{"compound": "Cu2O", "space_group": "Pn-3m", "system": "at 4 GPa", "method": "rSCAN", "atomic volume [Å³/atom]": 12.5, "observed": "Cu2O (Pn-3m) at ambient pressure: volume 12.97 Å³/atom (diffraction)"}
{"compound": "WAl", "space_group": "P63/mmc", "method": "optB88-vdW", "mean density of states in a window of roughly ±0.2 eV centred on EF [states/eV per atom]": 0.604, "average Fermi velocity [10⁵ m/s]": 6.165}
{"compound": "Al7P2As3Sb2", "space_group": "R3m", "system": "+3% biaxial strain parallel to (10-10), zero out-of-plane strain", "method": "PBEsol", "remark": "without LO-TO splitting", "top zone-centre optical mode [cm-1]": 409}
{"compound": "RbLi2Sb", "space_group": "R3m", "method": "PET-OMat-S (machine-learned potential)", "heat of formation [eV per atom]": -0.54}
{"compound": "Sc2ZrTiAg8", "space_group": "I4/mmm", "method": "r2SCAN", "remark": "without LO-TO splitting", "top zone-centre optical mode [cm-1]": 235}
{"compound": "Mg3CdS4", "space_group": "P-43m", "method": "PBEsol", "static εr": 7.3}
{"compound": "Sc2NiP", "space_group": "Amm2", "method": "PBEsol", "bulk elastic modulus [GPa]": 119}
{"compound": "TiSe", "space_group": "P6_3/mmc", "system": "uniaxial strain ∥ [0001]: -1%", "method": "HSE06", "frequency of the lowest Γ-point optical mode (negative values denote imaginary frequencies) [cm-1]": 179.1}
{"compound": "Be3CdZn2Se6", "space_group": "P3m1", "method": "PBEsol", "bulk elastic modulus [GPa]": 67}
{"compound": "CdPb2I6", "space_group": "C2/m", "system": "on the lattice of MgPb2I6", "method": "HSE06", "computed energy gap [eV]": 2.75}
{"compound": "Ti3NbIn2", "space_group": "P4/mmm", "system": "at 10 GPa", "method": "HSE06", "atomic volume [Å³/atom]": 17.2}
{"compound": "TiNb2Ru3", "space_group": "P4/mmm", "method": "HSEsol", "mean density of states in a window of roughly ±0.2 eV centred on EF [states/eV per atom]": 0.713}
{"compound": "AgZn3InTe5", "space_group": "P1", "method": "PBEsol", "frequency of the lowest Γ-point optical mode (negative values denote imaginary frequencies) [cm-1]": 32.06}
{"compound": "IrRhIn2", "space_group": "P4/mmm", "method": "r2SCAN", "mean density of states in a window of roughly ±0.4 eV centred on EF [states/eV per atom]": 0.414, "frequency of the highest optical mode at Γ in the computed cell [cm-1]": 205.8, "enthalpy of mixing ΔH_mix from the Pm-3m end members RhIn and IrIn [meV atom⁻¹]": -9.966}
{"compound": "BaGeF6", "space_group": "R-3", "method": "HSE06", "heat of formation [eV per atom]": -3.21}
{"compound": "Zr4RuCu", "space_group": "Cmmm", "method": "HSE06", "computed energy gap [eV]": 0.00}